| compound | symmetry | case | theory | remark | calculated band gap [eV] | experimental value |
|---|---|---|---|---|---|---|
| WMoSSe3 | Pmn2_1, orthorhombic | - | GW (G0W0@PBE) | - | 1.1 | - |
| Pt2Pd2Al3Zn | Fmm2, orthorhombic | - | PBEsol | - | 0.0 | - |
| stishovite (silica) | - | (110) surface plane, film 8.9 angstroms in thickness | PBE+D3 | - | 3.6 | bulk SiO2 (P42/mnm): optical gap = 8.75 eV (single crystal, 290 K, optical absorption threshold) |
| AlHfN2F | P-6m2, hexagonal | (11-20) surface plane, film 6.6 angstroms in thickness | optB88-vdW | - | 0.2 | - |
| ordered Hf0.25Ti0.75N | C2/m, monoclinic | - | r2SCAN+rVV10 | - | 0.0 | - |
| BiSi2NbO8 | I-4m2, tetragonal | (100) surface plane, film 6.8 angstroms in thickness | PBE | - | 2.2 | - |
| B2 PdCu | Pm-3m, cubic | (110) surface plane, film 12.8 angstroms in thickness | PBE | - | 0.0 | bulk PdCu (Pm-3m): band gap = 0 eV (metallic, no gap) |
| CdHgZnTe3 | Imm2, orthorhombic | - | HSE06@PBE | - | 0.8 | - |
| KScO2 | R-3m | (11-20) surface, 9.6 Å film | PBEsol | - | 2.7 | - |
| NbAs | I41md | (100) surface, 3.5 Å film | PBE | - | 0.0 | bulk NbAs (I41md): band gap = 0 eV (a metal, no gap) |
| RbAuI3 | C2/m, monoclinic | - | PBEsol | doubtful | 0.5 | band gap = 1.11 eV (distorted double perovskite, monoclinic, powder absorption spectroscopy) |
| zinc-blende GaP | F-43m | (110) surface, 7.8 Å film | PBEsol | - | 1.2 | GaP (F-43m): band gap = 2.25 eV (p-type) |
| TiSiO4 | Cmmm | (010) surface, 15.7 Å film | PBEsol+U | - | 1.3 | - |
| aluminum nitride (AlN) | Fm-3m, cubic | (001) surface plane, film 4.0 angstroms in thickness | HSE06@PBE | - | 4.1 | bulk AlN (adamantine, P63mc): band gap = 6.2 eV (300 K) |
| Hf2Zr2SeS3Te4 | - | sheet | PBE | - | 0.0 | - |
| Ca4InBi | P4mm | - | SCAN | - | 0.0 | - |
| Co2NiSi6 | Immm | (100) surface, 5.7 Å film | LDA | - | 0.0 | - |
| TiTaSi4 | - | (110) film, about 8 Å thick (on the ordered crystal's own axes), with Al for the outermost Si | PBEsol | - | 0.0 | - |
| In3PAsSb | P3m1 | (11-20) surface, 8.7 Å film | HSE06 | - | 1.5 | - |
| K3BiS4 | Cmc21 | - | PBE0 | - | 2.9 | - |
| rutile GeO2 | P42/mnm | - | PBE+D3 | - | 1.9 | optical gap = 5.35 eV (rutile, direct-allowed transition) |
| PtNi2 | - | film, in (001) orientation,, thickness ≈ 12 Å, indexed as {110} in the underlying cubic cell | PBEsol | - | 0.0 | - |
| bismuth oxyselenide (Bi2O2Se) | I4/mmm, tetragonal | (101) surface plane, film 7.4 angstroms in thickness | revPBE+D3(BJ) | - | 1.7 | - |
| strontium hydride bromide (SrHBr) | P4/nmm, tetragonal | - | HSE06@PBE | - | 4.9 | - |